compound; space group; case; method; remark; result; measured
AgAu₂InSn₂; P-4m2, No. 115; -; PBEsol; -; minimum optical phonon frequency ω_min at the Γ point (imaginary modes negative) 37.76 1/cm; -
Ge₃Si₂C; Cm, No. 8; -; r2SCAN; -; "unit-cell edge length a 12.28 Å; b 3.628 Å; unit-cell parameter c 5.227 Å; crystal density 4.507 g/cm^3; average nearest-neighbor distance ⟨dNN⟩ 2.139 Å; conventional-cell β 115.1 deg"; -
In₅NAs₃Sb; R3m, No. 160; -; PBEsol; -; formation enthalpy 0.03 eV atom⁻¹; -
Ta4ZrFe5; P4/mmm; at 6 GPa; PET-OMat-S (machine-learned potential); -; bulk modulus B0 216 GPa; -
C₆H₂₂Br₄N₂Sn; P-1, No. 2; -; r2SCAN+D3(BJ); -; minimum optical phonon frequency ω_min at the Γ point (imaginary modes negative) 36.54 1/cm; -
V₂ZrTiSi₄; Pm, No. 6; -; WC; -; N(E) within ~0.2 eV of EF 0.682 states/eV per atom; -
La₂MnAlSe₆; Fm-3m, No. 225; -; r2SCAN; -; "crystal density 5.800 g/cm^3; average nearest-neighbor distance ⟨dNN⟩ 2.660 Å; unit-cell edge length a 9.846 Å; average of the 6 shortest interatomic distances from the Mn site 2.471 Å"; -
HfSn₂S₆; -; atomically thin sheet, biaxial in-plane strain ε = +2.4%; r2SCAN; -; me* 1.08 m0; -
WSn2S4Se2; P1; Cm order; rVV10; -; "N(E) within ~0.4 eV of EF 0.343 states/eV per atom; total energy with respect to the C2/m-ordered phase -24.47 meV per atom"; -
CdSnSeTe; P6₃mc, No. 186; -; vdW-DF; -; hole effective mass (harmonic mean over directions) 0.307 m0; -
YbBr₂; Pnnm, No. 58; -; MACE-MPA-0 (machine-learned potential); doubtful; mean atomic volume 33.6 A^3/atom; volume 33.46 Å³/atom (diffraction)
RuSe₄; C2/m, No. 12; +3% (001) biaxial strain; r2SCAN+rVV10; -; "maximum distance from Se to its first-shell neighbors 2.594 Å; strain along the (001) plane normal -2.095 %"; -
LaFe₄Al₈; I4/mmm, No. 139; -2.25% (001) biaxial strain; r2SCAN+rVV10; -; total magnetic moment per atom 0.53 Bohr magnetons per atom; -
TeAsI; C2/m, No. 12; -; HSE06+D3; -; shortest interatomic distance involving Te 2.630 Å; -
RuCo₄Ag₃; Pmmm, No. 47; using the RuCo₄Ni₃ cell parameters; PBEsol; -; "average nearest-neighbor distance ⟨dNN⟩ 2.444 Å; average of the 12 shortest interatomic distances from the Ag site 2.482 Å"; -
bcc V; -; +0.75% strain applied along the [111] axis; HSE06; -; calculated bandgap energy 0.00 eV; unstrained V (Im-3m): band gap 0 eV (a metal, no gap)
LaNiGe; P63/mmc; -; r2SCAN; -; N(E) within ~0.2 eV of EF 0.974 states/eV per atom; -
Y₄Sb₃S; Pmm2, No. 25; +1% (100) biaxial strain; r2SCAN; -; "unit-cell edge length a 4.228 Å; b 7.365 Å; unit-cell parameter c 7.455 Å; crystal density 5.386 g/cm^3; average nearest-neighbor distance ⟨dNN⟩ 3.048 Å; shortest Y–neighbor distance in the first coordination shell 3.025 Å"; -
MgV3N; Pm-3m; -; r2SCAN; -; total magnetic moment per atom 0.53 Bohr magnetons per atom; -
PtRhNiAl₃; P4mm, No. 99; -; r2SCAN; -; formation enthalpy -0.93 eV atom⁻¹; -
Ga2Se2S; Cm; on the lattice of Sb2Se2S; rev-vdW-DF2; doubtful: a control may not isolate what it is meant to, or may not be quite as described; calculated lowest direct band-gap energy E_dir 0.317 eV; -
Ti₃NbC₂N₂; R3m, No. 160; -1.5% strain applied along the [11-20] axis; HSE06; -; "N(E) within ~0.2 eV of EF 0.283 states/eV per atom; E(ε) − E(0) 3.478 meV per atom; σ (uniaxial, tension positive) -7.666 GPa"; -
CoAuAl; F-43m, No. 216; -; PBEsol; not the ground state; mean atomic volume 16.6 A^3/atom; -
Pb₂GeO₄; Pmc2₁, No. 26; -; HSEsol; -; calculated bandgap energy 1.01 eV; -